Crystal & Space group & Case & Functional & Remark & Net magnetic moment [μB/atom] & measured \\
\hline
Ti-V-Cu-Pb compound TiVCu$_3$Pb$_3$ & P4mm & - & PBE & - & 0.31 & - \\
VMoS2Se2 & P-6m2 & at 4.5 GPa & LDA & - & 0.00 & - \\
Heusler MnPd2Sb & Fm-3m & -0.8% uniaxial strain along [001] & LDA (VWN) & - & 1.05 & unstrained MnPd2Sb (Fm-3m): saturation moment per atom = 1.1 μB (powder) \\
H$_4$CoO$_2$Cl$_2$ & C2/m & - & PBE & - & 0.33 & saturation moment per atom = 0.3333 μB (in a saturating field, 4 K, magnetization) \\
cesium cobalt bromide Cs$_3$CoBr$_5$ & I4/mcm & +2% (001) biaxial strain & PBE+U & - & 0.33 & - \\
titanium vanadium niobium oxide TiV$_2$NbO$_8$ & Cmm2 & - & AM05 & - & 0.25 & - \\
sodium gold nickel oxide Na$_4$AuNiO$_5$ & Cmcm & - & r2SCAN & - & 0.00 & - \\
cesium vanadium molybdenum oxide CsVMo$_2$O$_8$ & P$\bar{3}$m1 & - & PBE+U & - & 0.17 & - \\
Co-Mo compound CoMo & Pm$\bar{3}$m & at the lattice parameters of WMo & optB88-vdW & - & 1.20 & - \\
Sr2RuSnO6 & C2/m & -0.5% uniaxial strain along [100] & PBE & - & 0.20 & - \\
vanadium niobium oxide VNbO$_4$ & Cmmm & - & SCAN & - & 0.32 & - \\
Sr4Mn2O7 & Cmce & - & r2SCAN & - & 0.00 & - \\
Fe-Pt-Pd-Ni compound FePtPdNi & Pmmm & - & LAK & - & 1.26 & - \\
FeVP$_2$S$_6$ & C2 & +1% (001) biaxial strain & HSE06 & - & 0.10 & - \\
BiFeO$_3$ (bismuth ferrite) & R3m & at 2.5 GPa & r2SCAN & doubtful & 0.84 & BiFeO3 (perovskite): saturation moment per atom = 0.01 μB (in a saturating field, 5 K, weak ferromagnetism of canted antiferromagnet, epitaxial film, SQUID magnetometry) \\
PtCo3Si4 & Amm2 & - & PBEsol & - & 0.17 & - \\
CaNiSi2O6 & C2/c & +2% uniaxial strain along [001] & PBE+U & - & 0.20 & - \\
Co-Pt-Cu compound Co$_2$PtCu$_4$ & R3m & - & PBE & - & 0.50 & - \\
cubic lanthanum chromite & - & at the lattice parameters of LaVO$_3$ & MS2 & - & 0.60 & - \\
NaNiO$_2$ (sodium nickel oxide) & Cmcm & AFM, alternating (110) planes & LDA & - & 0.00 & - \\
SbVSe$_4$ & P$\bar{6}$m2 & - & PBE+D3(BJ) & - & 0.15 & - \\
MnI$_2$ (manganese(II) iodide) & C2/m & +3.6% [010] uniaxial strain & rev-vdW-DF2 & - & 0.00 & - \\
iron nickel platinum boride (Fe2NiPtB4) & Pm, no. 6 & -3% biaxial strain parallel to (001) & r2SCAN & - & 0.45 & - \\
vanadium tin selenide VSnSe$_4$ & - & 2D form, uniaxial ε = +1% along the shortest lattice translation & PBE & - & 0.14 & - \\